compound, space group, theory, volume [Å³/atom], experiment
potassium triiodide (KI₃), No. 123, DFT (r2SCAN), 50.2, -
CaYCuS₃, No. 63, hybrid DFT (HSE06), 20.8, -
La₃IrSi, No. 26, DFT (PBE), 27.2, -
CsBiF6, R-3m, DFT (PBE), 21.8, CsBiF6 (R-3): volume = 18.78 Å³/atom (diffraction)
EuAlBS₄, No. 23, r²SCAN+rVV10, 20.5, -
Sr₂Ag(BO₃)₂, No. 12, DFT (r2SCAN), 12.6, -
Cs₂LiMnCl₆, No. 139, r²SCAN+U, 26.9, -
benitoite-type BaTiGe₃O₉, -, r²SCAN+rVV10, 14.6, -